monoclinic Li4H3O3Cl (No. 11)
functional: GGA-PBE
volume per atom: 11.4 Å³ per atom

2H-GaS
functional: PBE+D3
calculated minimum direct band gap: 1.512 eV
measured: smallest direct gap = 3.05 eV

tetragonal HfZr3O8 (No. 111), Y substitutional on Zr (Y_Zr) (4-fold site), 8.33% Y doping
functional: r²SCAN
calculated max. energy gap near EF: 4.657 eV
calculated HOMO-LUMO energy gap ΔEHL: 0.000 eV

orthorhombic In2Ga5P7 (No. 44), Hf substitutional on In (Hf_In), 1-in-4 replacement
functional: GGA-PBEsol
remark: doubtful: the moment doesn't fit the electron count, so bands are partly filled on this k-mesh
calculated max. energy gap near EF: 1.062 eV
calculated HOMO-LUMO energy gap ΔEHL: 0.000 eV

Pt3Ag2 (C2/m)
functional: EAM (force field)
volume per atom: 15.1 Å³ per atom

rhombohedral SnSi5C6 (No. 146)
functional: GGA-PBEsol
length of lattice vector a: 5.471 Å
unit-cell edge length c: 15.55 Å

WMoGeSi3 (Amm2), (010) surface, 6.8 Å film
functional: r²SCAN
surface energy per unit area: 2.20 J/m²

rutile SnO2, neutral interstitial F (F_i), simulation box of 24 atoms
functional: GGA-PBEsol
maximum host-atom displacement Δr_max: 0.367 Å

triclinic InGa2Al3As3P3 (No. 1)
functional: PET-OMAD-S (machine-learned potential)
longitudinal sound velocity vl (polycrystalline): 5.417 km s⁻¹
transverse wave speed cT in a polycrystalline solid: 2.992 km s⁻¹
ΘD (elastic): 352.4 K

cubic Nb3Cd (No. 223)
functional: DFT-LDA
volume per atom: 17.4 Å³ per atom

triclinic Hf4S4TeSe3 (No. 1)
functional: r²SCAN+D3(BJ)
remark: doubtful
me*: 0.63 mₑ

Mo3Mn3Pt2 (P-6m2)
functional: MACE-MPA-0 (machine-learned potential)
ΔHf: -0.10 eV/atom